| formula | space group | case | theory | result | observed |
|---|---|---|---|---|---|
| CaLaPdAu | F-43m | - | DFT-r2SCAN | lattice parameter a 7.292 Å; ρ_calc 8.262 g/cm³; average nearest-neighbor distance ⟨dNN⟩ 3.158 Å | - |
| InAlP2 | P-4m2 | - | DFT-r2SCAN | lattice parameter a 4.013 Å; lattice constant c 5.690 Å; ρ_calc 3.692 g/cm³; average nearest-neighbor distance ⟨dNN⟩ 2.425 Å; shortest center-to-vertex distance in the Al coordination polyhedron 2.388 Å; maximum first-shell bond length around aluminum 2.388 Å | - |
| Ta5W | P-3m1 | pressurized to 16 GPa | DFT-r2SCAN | lattice parameter a 4.537 Å; lattice constant c 5.554 Å; ρ_calc 18.25 g/cm³; average nearest-neighbor distance ⟨dNN⟩ 2.767 Å; shortest center-to-vertex distance in the Ta coordination polyhedron 2.766 Å; maximum first-shell bond length around tantalum 3.230 Å | - |
| AgTaS3 | Cmcm | - | DFT-r2SCAN | lattice parameter a 3.388 Å; b 14.13 Å; lattice constant c 7.780 Å; ρ_calc 6.865 g/cm³; average nearest-neighbor distance ⟨dNN⟩ 2.492 Å | a = 3.376, b = 14.061, c = 7.749 Å (diffraction, on the paper's own axes); AgTaS3 (phase not stated): density 6.82 g/cm³ (orthorhombic, layered) |
| K2BaMo2O8 | R-3m | - | DFT-HSE06 | lattice parameter a 6.081 Å; lattice constant c 21.40 Å; ρ_calc 3.892 g/cm³; average nearest-neighbor distance ⟨dNN⟩ 1.975 Å; average distance between Mo and its 4 nearest neighbours 1.756 Å | - |
| AlBP2 | R3m | - | DFT-r2SCAN | lattice parameter a 3.526 Å; lattice constant c 17.83 Å; ρ_calc 2.589 g/cm³; average nearest-neighbor distance ⟨dNN⟩ 2.083 Å; shortest center-to-vertex distance in the B coordination polyhedron 1.972 Å; maximum first-shell bond length around boron 2.127 Å | - |
| SrPdSi3 | I4mm | - | DFT-PBEsol | lattice parameter a 4.286 Å; lattice constant c 9.901 Å; ρ_calc 5.082 g/cm³; average nearest-neighbor distance ⟨dNN⟩ 2.587 Å | a = 4.296 Å (X-ray powder diffraction) |
| SrRu2O6 | P-31m | - | DFT-r2SCAN | lattice parameter a 5.258 Å; lattice constant c 5.107 Å; ρ_calc 5.239 g/cm³; average nearest-neighbor distance ⟨dNN⟩ 1.996 Å; shortest center-to-vertex distance in the Sr coordination polyhedron 2.535 Å; maximum first-shell bond length around strontium 2.535 Å | a = 5.201, c = 5.23 Å (293 K, X-ray powder diffraction) |
| WMoSe4 | Cm | pressurized to 2 GPa | HSE06+D3 | lattice parameter a 12.79 Å; b 3.249 Å; lattice constant c 5.628 Å; ρ_calc 8.548 g/cm³; average nearest-neighbor distance ⟨dNN⟩ 2.502 Å; shortest center-to-vertex distance in the W coordination polyhedron 2.499 Å | - |
| YPdHgGe2 | F222 | - | DFT-r2SCAN | lattice parameter a 5.960 Å; b 5.991 Å; lattice constant c 11.05 Å; ρ_calc 9.110 g/cm³; average nearest-neighbor distance ⟨dNN⟩ 2.653 Å; average distance between Hg and its 8 nearest neighbours 2.808 Å | - |
| WVS3Se | P3m1 | (0001) plane strained biaxially by +1.5% | r²SCAN+D3(BJ) | lattice parameter a 3.253 Å; lattice constant c 12.26 Å; ρ_calc 6.060 g/cm³; average nearest-neighbor distance ⟨dNN⟩ 2.413 Å; shortest center-to-vertex distance in the V coordination polyhedron 2.375 Å; maximum first-shell bond length around vanadium 2.378 Å | - |
| TiNiCuAl | F-43m | pressurized to 8 GPa | DFT-r2SCAN | lattice parameter a 5.823 Å; ρ_calc 6.632 g/cm³; average nearest-neighbor distance ⟨dNN⟩ 2.521 Å | - |
| HfZr2PbO8 | I-42m | pressurized to 7.5 GPa | DFT-r2SCAN | lattice parameter a 5.087 Å; lattice constant c 10.43 Å; ρ_calc 8.568 g/cm³; average nearest-neighbor distance ⟨dNN⟩ 2.071 Å; shortest center-to-vertex distance in the O coordination polyhedron 2.066 Å; maximum first-shell bond length around oxygen 2.102 Å | - |
| VIrO4 | Cmmm | - | DFT-r2SCAN | lattice parameter a 6.350 Å; b 6.351 Å; lattice constant c 3.047 Å; ρ_calc 8.300 g/cm³; average nearest-neighbor distance ⟨dNN⟩ 1.931 Å; average distance between V and its 6 nearest neighbours 1.934 Å | - |
| SrAl2P2 | P6_3/mmc | - | DFT-r2SCAN | lattice parameter a 3.900 Å; lattice constant c 17.29 Å; ρ_calc 2.969 g/cm³; average nearest-neighbor distance ⟨dNN⟩ 2.570 Å | - |
| Pt5Se6Te4 | P3m1 | +2.25% uniaxial strain along [11-20] | r²SCAN+D3(BJ) | lattice parameter a 3.878 Å; lattice constant c 25.15 Å; ρ_calc 9.793 g/cm³; average nearest-neighbor distance ⟨dNN⟩ 2.579 Å; shortest center-to-vertex distance in the Pt coordination polyhedron 2.540 Å; maximum first-shell bond length around platinum 2.655 Å | - |